La$_2$PtSi (P2$_1$/m) by PET-OMAD-S (machine-learned potential) => Debye temperature from elastic constants 160.1 K
AsP$_3$, nanosheet by HSE06 hybrid DFT => calculated max. energy gap near E$_F$ 2.609 eV, calculated HOMO-LUMO energy gap ΔE$_{HL}$ 2.609 eV
F$_6$InMnV(11-20) surface (P312), t$_{film}$ = 5.5 Å by r2SCAN meta-GGA (remark: doubtful: the cells may differ in a second way, such as a distortion that only some of them made, so their differences needn't come from the stated change) => calculated bandgap 1.8 eV
CuGe$_4$ (P3$_1$21) by optPBE-vdW => calculated bandgap 0.0 eV
zircon-type scandium vanadate (I4$_1$/amd), vanadium-site niobium (Nb$_\text{V}$), 1 out of 6 by HSE06 hybrid DFT => calculated max. energy gap near E$_F$ 4.279 eV, calculated HOMO-LUMO energy gap ΔE$_{HL}$ 4.279 eV; vs measured: undoped ScVO4 (I41/amd): optical gap = 3.49 eV (77 K, lowest band of the luminescence excitation spectrum)
Bi$_2$O$_2$Sr$_2$Te$_3$(010) surface (C2/m), t$_{film}$ = 4.2 Å by HSE06 hybrid DFT => calculated bandgap 2.3 eV
GeZr$_2$, (100) surface slab, thickness t ≈ 10 Å by AM05 => calculated bandgap 0.0 eV
CrInO$_3$ (Pnma) by HLE17 (remark: not the ground state) => magnetic moment per atom 0.6 μB per atom
Mg3Y3IrAgCu (P3) by HSE06 hybrid DFT => density of states within about 0.4 eV of the Fermi energy 0.642 states/eV per atom
RuSn$_4$(110) surface (Ccce), t$_{film}$ = 8.2 Å by r2SCAN meta-GGA => calculated bandgap 0.0 eV
BiPd$_5$Se$_2$ (I4/mmm), nanosheet, 3-layer by HSE06+D3(BJ) => density of states within about 0.2 eV of the Fermi energy 0.397 states/eV per atom
Ag$_2$Al$_3$Cu$_7$(010) surface (Imm2), t$_{film}$ = 11.1 Å by r2SCAN meta-GGA (remark: doubtful) => density of states within about 0.2 eV of the Fermi energy 0.282 states/eV per atom
SrThBr6, S substituting for Br (next to 2 Th) in a sheet, 1 in 24 by HSE06 hybrid DFT => energy of substitution 1.9 eV
orthorhombic platinum monogermanide by r2SCAN meta-GGA => lattice constant a 5.777 Å, lattice parameter b 3.717 Å, cell parameter along the c axis 6.114 Å, mass per unit volume 13.54 g/cm³, average nearest-neighbor distance 2.482 Å, minimum interatomic distance 2.482 Å; vs measured: a = 5.732, b = 3.701, c = 6.088 Å (diffraction, on the paper's own axes)
C$_8$Hf$_2$Nb$_3$Ta$_3$ (C2/m), carbon-site nitrogen (NC) (next to 1 Hf, 2 Nb and 3 Ta), dopant: N, 12.5% by BLYP => density of states within about 0.4 eV of the Fermi energy 0.300 states/eV per atom
AgCu$_2$Pt (I4/mmm) by EAM (force field) (remark: doubtful: it relaxed to a cell whose proportions differ from the given one's by over 8%) => Voigt–Reuss–Hill shear modulus 44.86 GPa, aggregate Young's modulus Y (VRH) 121.8 GPa, elastic stiffness constant C$_{11}$ 193.6 GPa, elastic stiffness constant C$_{12}$ 111.0 GPa, elastic stiffness constant C$_{13}$ 131.0 GPa, elastic stiffness constant C$_{33}$ 151.9 GPa